Computed values

GGA-PBEsol predicts that Fe5Ir intermetallic (P4/mmm) has a lattice parameter a of 2.806 angstrom, a cell length c of 8.770 angstrom, a ρ of 11.34 g/cm3 and an avg. NN distance rNN of 2.439 angstrom.
TASK predicts that ZnHgSSe (P3m1) (biaxially strained by -3% in the (10-10) plane) has a conduction-band effective mass of 0.14 mₑ.
GGA-PBEsol predicts that the barium magnesium phosphide Ba2MgP2 (Cmc2_1) has a calculated bandgap of 0.9 eV.
When InAs (F-43m) at ambient pressure is measured, the volume is 27.79 Å³/atom (diffraction). vdW-DF3-opt2 predicts that rock-salt InAs (Fm-3m) (under an applied pressure of 1 GPa) has an atomic volume of 23 Å³ per atom.